At the DFT (r2SCAN) level, GaInO3 (R3c) shows an average volume per atom of 11.0 Å³/atom. When GaInO3 (P63/mmc) is measured, the volume is 11.42 Å³/atom (diffraction). According to DFT-PBEsol, 6H-SZn has a theoretical electronic band gap of 2.11 eV. When it is measured, the band gap is 3.84 eV (6H). According to PBE+D3(BJ), Br3Sb (C2/m) (ε_[100] = -2.4%, uniaxial) (remark: without LO-TO splitting) has a highest optical phonon frequency at Γ of 197 cm-1. According to DFT-PBEsol, LaOS (Cmce) has a maximum first-shell bond length around lanthanum of 2.402 angstrom.